Calculated properties

Crystal	Space group	Case	Functional	Remark	Theoretical band gap [eV]	experiment
SbAlPAs	Pmn21, no. 31	-	B3LYP	-	0.00	-
TlI	Fm-3m, no. 225	+1% biaxial strain in the (001) plane, other dimensions held	HSE06@PBE	-	2.79	unstrained TlI (Cmcm): band gap = 2.8 eV
BP	F-43m, no. 216	on the lattice of BAs	GW (G₀W₀@PBE)	-	2.15	unstrained BP (F-43m): band gap = 2.0 eV (298 K)
HfVTiN3	P3m1, no. 156	on the lattice of HfZrTiN3	PBEsol	-	0.00	-
ordered In0.5Al0.5Sb	P-4m2, no. 115	-1% biaxial strain in the (110) plane	B3LYP	-	1.67	-
ordered AlP0.5As0.5	R3m, no. 160	on the lattice of Ga2PAs	MS2	-	1.70	-
monoclinic AlNbO4	-	-	PBEsol	-	3.56	-
ordered Hf0.5Zr0.5N	P4/nmm, no. 129	+3.6% shear strain between [100] and [001]	PBEsol	-	0.00	-
FeSeS	Pmn21, no. 31	-	GW (G₀W₀@PBEsol)	-	0.73	-
Ti4CoNi3Si4	Pm	-	SCAN	-	0.00	-
WTe2	-	freestanding sheet	WC	-	1.23	-
In2Al2PAs3	Cm	-1.6% uniaxial strain along [010]	PBEsol	-	0.75	-
ordered AlP0.5Sb0.5	P-4m2, no. 115	-	SCAN	-	0.90	-
Mg2ZnO3	P-3m1, no. 164	+2% biaxial strain in the (0001) plane, other dimensions held	HSE06@PBE	-	4.97	-
CaCdAsI	Pmm2, no. 25	on the lattice of CaZnAsI	HSE06@PBE	-	1.72	-
InGa6AlN8	Pm	-	HSE06@PBE	-	2.72	-
ordered Sn0.25Ge0.75	P63mc, no. 186	+1% biaxial strain in the (0001) plane	LDA (VWN)	-	0.00	-
Mn2Au	Cmcm, no. 63	-	r²SCAN	-	0.00	Mn2Au (tetragonal I4/mmm): band gap = 0 eV (metallic, no gap)
ordered Mg0.5Zn0.5O	P4/mmm, no. 123	-	GW (G₀W₀@PBEsol)	-	3.53	Mg0.5Zn0.5O (alloy): band gap = 4.5 eV (film, metastable solid solution)
CdZnO2	R3m	-	B3LYP	-	1.70	-
ordered In0.25Ga0.5Al0.25Sb0.5As0.5	Cm, no. 8	-	PBE	-	0.00	-
MoReS2Se2	P-6m2	+1.6% biaxial strain in the (0001) plane, other dimensions held	r²SCAN	-	0.00	-
ordered Sn1.5Si1.5Ge2C	Pmm2, no. 25	+2% biaxial strain in the (100) plane, other dimensions held	LDA	-	0.00	-
Ag2Co2AlGaO6	Pmm2	+2.4% biaxial strain in the (001) plane	PBE	not the ground state	0.00	-
CrMoN2	P3m1, no. 156	-2% uniaxial strain along [1-100]	PBE	-	0.00	-
B3PAsSb	P3m1, no. 156	-	GW (G₀W₀@LDA)	-	1.09	-
TiSiC2	P63mc, no. 186	-2% biaxial strain in the (0001) plane	GW (G₀W₀@PBEsol)	-	1.23	-
Rb2Mg2SbBi	P4mm, no. 99	+2% uniaxial strain along [001]	GW (G₀W₀@PBE)	-	0.87	-
LuBiSc2O6	P4/mmm, no. 123	on the lattice of LuBiAl2O6	HSE06	-	2.62	-
Ca2CdGeO5	Pmm2, no. 25	+4.5% shear strain between [100] and [001]	PBE	-	1.87	-
LiMg2Pt	Fm-3m, no. 225	-1% biaxial strain in the (001) plane	PBEsol	-	0.00	-
HgF2	Fm-3m, no. 225	at 10 GPa	PBE	-	0.92	-